Calculated properties

Calculations on SrAg2GaS4 [I-42m] with r²SCAN yield a ΔH_f of -0.97 eV per atom.
When unstrained GaN (P63mc) is measured, the volume is 11.52 Å³/atom (diffraction). Calculations on zinc blende GaN [F-43m, #216] (+1.5% uniaxial strain along [111]) with PET-OMat-S (machine-learned potential) yield an average volume per atom of 11.9 Å³ per atom.
With HSE, we obtain for the Hf-Ir-Ga compound HfIr2Ga [I4/mmm, #139] (-1.6% biaxial strain in the (001) plane) an electronic density of states near the Fermi level (within about 0.2 eV) of 0.191 states/eV per atom, a Fermi-surface average of v_F of 10.56 10⁵ m/s, a strain-induced change in total energy of 9.105 meV/atom and a mean biaxial stress (tension positive) of -5.906 GPa.
Calculations on the Ti-Nb-Mo compound TiNb2Mo3 [P4/mmm, #123] with OFR2 yield an electronic density of states near the Fermi level (within about 0.2 eV) of 1.135 states/eV per atom.
With OFR2, we obtain for zirconium titanium oxide (ZrTi2O6) [Cm, #8] an average volume per atom of 11.5 Å³ per atom.
Calculations on CsRb2TeF [P4/mmm, #123] with HSE yield a calculated band gap of 2.96 eV.
Experiment gives unstrained NbIr3 (Pm-3m) a volume of 14.75 Å³/atom (diffraction). Calculations on NbIr3 [Pm-3m] (+2.25% biaxial strain in the (001) plane) with SCAN yield an average volume per atom of 14.7 Å³ per atom.
With RPA@PBEsol, we obtain for inverse Heusler Ti2CoGe (remark: doubtful: it includes the strain energy of another functional's geometry) a ΔH_f of -0.21 eV per atom.
With HSE, we obtain for cesium gold iodide (Cs3Au2I) [Immm, #71] a calculated smallest valence-to-conduction band gap at the same k-point of 3.340 eV.
Calculations on ordered LuTa0.5Nb0.5Se4 [C2, #5] with GGA-PBEsol (remark: without LO-TO splitting) yield an ω_max(Γ) of 275 1/cm.
With HISS, we obtain for ordered Mg0.4Cd0.2Hg0.4Te [R3m, #160] an average volume per atom of 34.2 Å³ per atom.
Calculations on ordered Ga0.25Al0.75As0.75Sb0.25 [P3m1, #156] (+1.2% biaxial strain in the (0001) plane) with MS2 yield an average volume per atom of 24.9 Å³ per atom.